First-principles data

Na3Tl3VBr8 (space group #166) / r2SCAN+U+rVV10 / volume 31.3 Å³/atom
Li2CaNpF8 (space group C2) / DFT (r2SCAN) / volume 12.3 Å³/atom
MgAgAl (space group #62) / DFT (r2SCAN) / volume 18.2 Å³/atom
C16H13BrO2S (space group P-1) / r2SCAN+rVV10 / volume 10.1 Å³/atom
Ni2RuS4 (space group #74) / DFT (r2SCAN) / volume 15.5 Å³/atom
Mg3IrZn2 (space group #10) / DFT (r2SCAN) / volume 16.1 Å³/atom
α-BaZn2P2 / DFT (r2SCAN) / volume 21.2 Å³/atom; vs expt.: BaZn2P2 (I4/mmm): volume = 21.37 Å³/atom (diffraction)
CsTlUCl6 (space group #163) / r2SCAN+U / volume 36.5 Å³/atom